crystal  space group  system  theory  result  experimental value
ScZn3AlO6  #160  external pressure of 3 GPa  GGA-PBEsol  hole mass (harmonic mean over directions) 1.102 m_e  -
Cs2CdSnTeSe3  #35  -  GGA-PBEsol  hole mass (harmonic mean over directions) 0.517 m_e; energy relative to the Cm order -0.716 meV/atom  -
SiO2  #9  -  HSE06  volume 15.7 Å³ per atom  volume = 14.74 Å³/atom (diffraction)
Cd2Mn2SSe3  #1  -  CAM-B3LYP  net magnetic moment 0.00 μB per atom  -